Computed values

PBEsol gives a sheet of AuH4CoO4 (P-1) (1 layer) an EA of 2.93 eV. PBE+D3 predicts that Cd2ZnS2Te (P1) has a theoretical bandgap of 0.76 eV. HSE06@PBE predicts that a 2D form of tungsten disulfide (No. 194) (3 monolayers) has an EA of 3.69 eV. In the lab, WS2 (R3m) shows an electron affinity of 3.62 eV (film, 1 layer, inverse photoemission with UPS). r²SCAN+D3(BJ) predicts that aluminum chloride (No. 12) has a m_h* (harmonic average over directions) of 1.516 m₀. r²SCAN gives alpha-Ti3Au (No. 221) a ΔE_f of -0.27 eV per atom. PBEsol predicts that a (0 1 0)-oriented AuLa surface (No. 63) (thickness t = 22.7 Å) has a vacuum work function of 2.75 eV. LDA gives a neutral bismuth-on-palladium antisite in PdBi2 (No. 139) (27-atom supercell, Pd-rich conditions) (remark: doubtful: it includes the strain energy of another functional's geometry) an E_form of 2.47 eV. optB86b-vdW predicts that Ru4GeB (No. 99) has a mean density of states in a window of roughly ±0.4 eV centred on E_F of 0.837 states/eV per atom. PW91 gives a (1 1 1)-oriented CdAu3 surface (No. 221) (thickness t = 4.9 Å) a theoretical bandgap of 0.00 eV. SevenNet-0+D3(BJ) (machine-learned potential) predicts that a neutral gallium interstitial in Al4GaInP4As2 (No. 5) (48-atom cell, μ_i = μ_i(pure element)) has an E_form of 1.92 eV. PBE+D3(BJ) predicts that Pt2ZrHfSe8 (No. 12) (remark: doubtful: the cell and its end members may not have kept one structure) has an alloy formation enthalpy from the P2/m parent compounds HfPtSe4 and ZrPtSe4 of 0.386 meV atom⁻¹. LDA gives Ge2SSe (No. 11) a m_h* (harmonic average over directions) of 0.352 m₀. PBEsol predicts that In substituting for Si (next to 6 Ni and 3 Pd) in Pd3Ni3GeSi2 (P-6) (16.7% In) has a mean density of states in a window of roughly ±0.4 eV centred on E_F of 0.328 states/eV per atom. r²SCAN predicts that a neutral vacancy on the gallium sublattice in Al3GaAs3Sb (No. 160) (32-atom simulation cell) has an average outward movement of the atoms coordinating the defect site of -0.214 angstrom and a maximum displacement of a host atom from its unrelaxed position of 0.613 angstrom. r²SCAN predicts that a (1 0 0)-oriented anti-ThCr2Si2-type BiLa2O2 surface (thickness t = 4.1 Å) has a vacuum work function of 3.64 eV. r²SCAN predicts that the (110) surface of cubic BAs (F-43m) (5.1 Å film) has an E_surf of 1.63 J m⁻². PBEsol predicts that In substituting for Al (4-fold site) in SrAl4 (I4/mmm) (1 in 20) has a mean density of states in a window of roughly ±0.4 eV centred on E_F of 0.292 states/eV per atom. PET-OMAD-S (machine-learned potential) gives Zn3Mg (No. 194) an elastic stiffness coefficient c44 of 29.61 GPa, a polycrystalline Poisson's ratio ν (Hill average) of 0.335, a longitudinal sound velocity v_l (polycrystalline) of 4.118 km s⁻¹, a transverse elastic wave velocity in the polycrystal of 2.054 km s⁻¹ and a Debye characteristic temperature from elastic data of 276.1 K. PBEsol predicts that a neutral phosphorus interstitial in GaIn2P3 (No. 156) (24-atom cell, μ_i = μ_i(pure element)) has an E_form of 2.52 eV. LDA predicts that a (1 0 0)-oriented HgAg2SiTe4 surface (No. 121) (thickness t = 12.4 Å) has a valence band maximum below the vacuum level of 5.56 eV. r²SCAN predicts that Ti2SnO6 (C222) has an average volume per atom of 20.9 Å³ per atom. SCAN predicts that SnReS3Se (P3m1) has a mean density of states in a window of roughly ±0.4 eV centred on E_F of 0.375 states/eV per atom. r²SCAN+rVV10 gives Sn8Ge4Pb3Si (No. 156) (remark: doubtful: it includes the strain energy of another functional's geometry) an alloy formation enthalpy from the P3m1 parent compounds Sn2GeSi and Sn2GePb of -5.318 meV atom⁻¹. PBE gives a (010) surface slab of MnNb (approx. thickness: 11 Å, orientation: {110} (parent cubic basis), substitution: Cr for outermost Mn) a vacuum work function of 4.55 eV. PET-OMat-S (machine-learned potential) predicts that a (0 1 0)-oriented SnGeTe2 surface (No. 8) (thickness t = 6.4 Å) has an E_surf of 0.33 J m⁻². MACE-MPA-0 (machine-learned potential) predicts that HgCdZnMgSe4 (No. 6) has a transverse elastic wave velocity in the polycrystal of 1.733 km s⁻¹ and a Debye characteristic temperature from elastic data of 191.0 K. PBE gives MoHfN2 (No. 187) (remark: doubtful: it includes the strain energy of another functional's geometry) a ΔE_f of -0.82 eV per atom. LDA predicts that Mo substituting for V in SbVS4 (P-6m2) (1 in 4) (remark: doubtful) has a mean density of states in a window of roughly ±0.4 eV centred on E_F of 0.536 states/eV per atom, a total magnetization of the cell of 0.000 Bohr magnetons and a maximum atom-resolved spin moment of 0.000 Bohr magnetons. PBE predicts that a (0 1 0)-oriented PZT 50/50 surface (No. 38) (thickness t = 16.1 Å) has a valence band maximum below the vacuum level of 5.31 eV. PBE0@PBE predicts that the (010) surface of SiO2 (Cc) (8.8 Å film) has a theoretical lowest direct bandgap of 4.342 eV. Measurements on bulk SiO2 (P42/mnm) find an optical gap of 8.75 eV (single crystal, 290 K, optical absorption threshold). r²SCAN predicts that GeCSi6 (No. 146) has a mean density of states in a window of roughly ±0.4 eV centred on E_F of 0.113 states/eV per atom. r²SCAN predicts that a (10-10)-oriented ZnMgO2 surface (No. 166) (thickness t = 3.5 Å) has a mean nearest-neighbor separation of 1.976 angstrom, a geometric slab thickness excluding atomic radii of 2.283 angstrom and a shortest interatomic contact of 1.953 angstrom.